DFT results

1. CuMnO3F in Imma, #74: r2SCAN+U ΔHf -1.43 eV per atom
2. Dy2SnS5 in Pbam: r2SCAN ΔHf -1.68 eV per atom
3. CsKNa2Li12Si4O16 in I4/m: r2SCAN ΔHf -2.51 eV per atom
4. davanite (K2TiSi6O15): r2SCAN ΔHf -2.99 eV per atom
5. Li4Zn(NH2)6 in C2221, #20: r2SCAN ΔHf -0.51 eV per atom
6. mercury indium selenide in I-4, #82: r2SCAN+rVV10 ΔHf -0.58 eV per atom
7. SrCa3V4O12 in Pm: r2SCAN+U ΔHf -2.94 eV per atom
8. CaLaO(BO3) in Pnma: r2SCAN ΔHf -3.30 eV per atom
9. GdP in Fm-3m: r2SCAN ΔHf -1.79 eV per atom
10. Zr2N in P42/mnm: r2SCAN ΔHf -1.38 eV per atom
11. BaSr2CuF8 in P-1, #2: r2SCAN ΔHf -3.57 eV per atom
12. MgCu2-type YbNi2: r2SCAN ΔHf -0.32 eV per atom [experimental value: formation enthalpy = -0.3317 eV/atom (Knudsen effusion vapour pressures)]